Computed values

Within DD-r2SCANH with spin-orbit coupling, Ag$_2$CdSiS$_4$ [Pc] is found to have a calculated band-gap energy of 2.99 eV. In experiments on Ag2CdSiS4 (Pmn21), the band gap is 2.56 eV (powder, diffuse reflectance).

Sc$_4$CoGe$_8$ [Pmm2] was studied in r2SCAN meta-GGA, where its magnetic moment equals 0.00 μB per atom.

Heusler Ni$_2$MnSn was studied in r2SCAN meta-GGA, where its B$_0$ equals 153 GPa.

Within r2SCAN meta-GGA, LiSc$_3$Cu$_8$ [R3m] is found to have a ΔH$_f$ of -0.19 eV/atom.

Within a model fitted to full electron-phonon transport (PBEsol, on bands fitted to HSE06's), Ag$_2$InAlSe$_4$ [I$\bar{4}$] is found to have a maximum n-type power factor of 7.8 μW/(cm K²).

Ga3BN4 [Pmn21] was studied in HSE06 hybrid DFT, where its calculated minimum direct band gap equals 4.03 eV.

InGa$_2$AlO$_6$ [Pna2$_1$] was studied in HSEsol, where its ΔH$_f$ equals -2.23 eV/atom.

Within DFT (PBEsol), AlB2-type niobium diboride is found to have a ρ(300 K) for 8 nm × 8 nm wire of 15.9 micro-ohm cm.

V$_2$FeB$_2$ [P4/mbm] (gap: HSE06) was studied in Meep, on r2SCAN, where its two-pitch best-focus delta of the mask equals 8.1 nm and its dense-line contrast of the mask equals 94.1 %.

Within r2SCAN meta-GGA, FeGa [Pm$\bar{3}$m] (non-spin-polarized) is found to have a ΔH$_f$ of 0.23 eV/atom.

Within Meep, on r2SCAN+rVV10, Sc5GeTe4 [R-3m] is found to have an extinction ratio of the wire-grid polariser at a wavelength of 248 nm of 34.0 dB and an optical transmission through the wire-grid polarizer (WGP) at 248 nm of 44 %.

Within G0W0@r2SCAN, with spin-orbit coupling where it matters, averaged at 300 K, over all directions, CdGaON [Pca21] is found to have a direction-averaged hole mass from G0W0 of 1.171 m_0.